Simulation summary

Compound	Symmetry	System	Theory	Remark	Result	lab value
WSSe	R3m, no. 160	isolated sheet, thickness of 2 layers	PBE+D3(BJ)	-	harmonic mean of the directional hole effective masses 1.156 m_0	-
GaScAl2O6	R3, no. 146	-	DFT-PBEsol	-	enthalpy of formation -2.94 eV atom⁻¹	-
RuO2	P42/mnm, no. 136	-	MACE-MPA-0 (machine-learned potential)	-	average volume per atom 11.0 Å³/atom	volume = 10.45 Å³/atom (diffraction)
Cd3ZnO4(010) surface	C2/m, no. 12	6.6 Å thin film	r²SCAN0+D4	-	computed electronic band gap 2.18 eV	bulk Cd3ZnO4 (alloy, Fm-3m): optical gap = 2.8 eV
NiCo2Si6	Immm, no. 71	-	DFT-PBEsol	-	average volume per atom 12.7 Å³/atom	-
Ca2NI	R-3m	(11-20) surface, 5.6 Å film	DFT-PBE	-	computed direct band gap 0.714 eV	-
Ge2STe	Pm, no. 6	-	DFT-PBE	-	computed widest band gap in the vicinity of the Fermi level 0.425 eV; computed highest occupied to lowest unoccupied eigenvalue gap 0.425 eV	-
Na5Li	P-3m1	-	LAK	doubtful: it includes the strain energy of another functional's geometry	alloy formation energy referenced to the Im-3m phases of lithium and sodium 21.67 meV atom⁻¹	-
LaSb2(110) surface	Cmce, no. 64	4.5 Å thin film	DFT-PBEsol	-	computed electronic band gap 0.00 eV	bulk LaSb2 (Cmce): band gap = 0 eV (a metal, no gap)
TiO2(B)	-	(110) facet, 10.7 Å thin film	DFT-r2SCAN	-	E_surf 0.78 J/m²	TiO2 (rutile, P42/mnm): mean surface energy = 2.2 J/m² (anhydrous surface)
GaAlAs2(010) surface	Cm, no. 8	4.0 Å thin film	DFT-r2SCAN	-	computed direct band gap 2.280 eV	-
C4Si	R-3m, no. 166	point defect V_C^{0} (site 4 of 4), C-rich environment, 70 atoms per supercell	DFT-PBEsol	-	energy of formation 4.18 eV	-
InAlAsSb	R3m	(11-20) surface, 4.4 Å film	DFT-PBEsol	doubtful: it includes the strain energy of another functional's geometry	E_surf 0.49 J/m²	-
rutile GeO2(001) surface	P42/mnm, no. 136	5.8 Å thin film	DFT-PBEsol	-	VBM depth below vacuum 7.83 eV	-
B20 RuSi(001) surface	-	4.7 Å thin film	DFT (LDA)	-	E_surf 2.42 J/m²	-
In2Ga2AlAs5(010) surface	Cm, no. 8	8.2 Å thin film	DFT-PBEsol	-	⟨dNN⟩ 2.484 Å; distance between the top and bottom atomic planes of the slab 6.937 Å; separation of the closest pair of atoms 2.438 Å	-